HfNb2GeO8 (Cm, #8) was studied in SevenNet-0 (machine-learned potential) (remark: without LO-TO splitting), where its highest phonon wavenumber at q = 0 (without LO–TO splitting) equals 859 cm⁻¹.
Experiment gives RbThCuS3 (Cmcm) a = 4.089, b = 14.451, c = 10.532 Å (single crystal, single-crystal X-ray diffraction, on the paper's own axes). Within r²SCAN, RbThCuS3 (Cmcm) is found to have a ρ_calc of 5.000 g/cm^3, an average nearest-neighbour interatomic distance of 2.591 Å, a cell length a of 4.102 Å, a b-axis lattice constant of 14.57 Å, a cell length c of 10.60 Å and a ⟨d⟩ from the Rb site to its 6 NNs of 3.431 Å.
Within PBE0, Li2MgZrO4 (I-4m2, #119) (uniaxial strain ∥ [001]: -0.8%) is found to have a calculated bandgap of 5.48 eV.
Measurements on Ni0.5Pt0.5 (alloy, Fm-3m) find a saturation moment per atom of 0.22 μB (average moment per atom). NiPt (P2, #3) was studied in GGA-PBE, where its total magnetic moment per atom equals 0.50 μ_B/atom.
ordered LiTa0.5Nb0.5O3 (R3, #146) (biaxially strained by +3% in the (0001) plane) was studied in HSE06@PBE, where its calculated bandgap equals 5.94 eV.
AuCu2Bi3 (P-3m1) was studied in GGA-PBEsol, where its ρ_calc equals 11.84 g/cm^3, its average nearest-neighbour interatomic distance equals 2.712 Å, its cell length a equals 4.429 Å, its cell length c equals 15.70 Å and its ⟨d⟩ from the Bi site to its 6 NNs equals 2.874 Å.
When Ni (Fm-3m) is measured, the volume is 10.94 Å³/atom (293 K, diffraction). fcc Ni was studied in GGA-PBE, where its volume per atom equals 10.9 Å3/atom.
Within LDA, a sheet of AuF2 is found to have a DOS within ~0.4 eV of E_F of 0.497 states/eV per atom.
Within SevenNet-l3i5 (machine-learned potential), Fe3Co3Pd2Ni4 (Cm, #8) (ε = +3.6% along [100], all other strain components zero) is found to have an E_strained − E_unstrained of 12.17 meV atom⁻¹ and a uniaxial stress (tension positive) of 8.455 GPa.
As measured, ZnO (P63mc) has a volume of 11.90 Å³/atom (293 K, diffraction). zinc-blende ZnO was studied in GGA-PBE, where its volume per atom equals 12.3 Å3/atom.
K4CoSi2O7 (P-1, #2) was studied in r²SCAN, where its total magnetic moment per atom equals 0.21 μ_B/atom.
ordered Sc0.5In0.25Al0.25N (P2/m, #10) (biaxially strained by -1% in the (001) plane) was studied in GW (G₀W₀@PBE), where its calculated direct gap E_g,dir equals 2.638 eV.
When Cu2ZnSnS4 (I-4) is measured, the volume is 20.02 Å³/atom (293 K, diffraction). Within SevenNet-0 (machine-learned potential), stannite-type Cu2ZnSnS4 is found to have a volume per atom of 20.4 Å3/atom.
Within Stillinger-Weber (force field), ordered CdS0.6Se0.4 (R3m, #160) (biaxially strained by +1% in the (0001) plane) is found to have an E_strained − E_unstrained of 2.038 meV atom⁻¹ and an avg. in-plane stress (+ = tension) of 1.241 GPa.
Within r²SCAN, ordered ZrSe0.5Te1.5 (P3m1, #156) (remark: doubtful: it includes the strain energy of another functional's geometry) is found to have a ΔH_f of -1.04 eV atom⁻¹.
HfTi2MoN4 (P4/mmm, #123) was studied in MACE-MPA-0 (machine-learned potential), where its ΔH_f equals -1.41 eV atom⁻¹.
SnGeSe2 (Pmc21) (-1.5% uniaxial strain along [100]) was studied in LDA, where its E_strained − E_unstrained equals 1.081 meV atom⁻¹ and its uniaxial stress (tension positive) equals -0.974 GPa.
Within GGA-PBEsol, TiMoNb3Ru5 (Pm, #6) (remark: doubtful: it includes the strain energy of another functional's geometry) is found to have a ΔH_f of -0.20 eV atom⁻¹.
CdZnSSe (P3m1) (at 6 GPa) was studied in Stillinger-Weber (force field), where its volume per atom equals 21.8 Å3/atom.
Within r²SCAN, CoNiSi4 (R-3m, #166) (remark: doubtful: it includes the strain energy of another functional's geometry) is found to have a ΔH_f of -0.42 eV atom⁻¹.
Within GGA-PBE, antiperovskite Fe3AlC is found to have a total magnetic moment per atom of 0.60 μ_B/atom.
Within PET-OMat-S (machine-learned potential), ordered NaAlSi0.5Sn0.5 (P4mm, #99) is found to have an elastic stiffness constant C44 of 18.07 GPa.
As measured, ZrH (P42/mmc) has a volume of 13.01 Å³/atom (diffraction). γ-ZrH (P42/mmc) was studied in PET-OMAD-S (machine-learned potential), where its volume per atom equals 12.7 Å3/atom.
stannite Cu2MnSnS4 (I-42m) was studied in GGA-PBE, where its volume per atom equals 21.1 Å3/atom.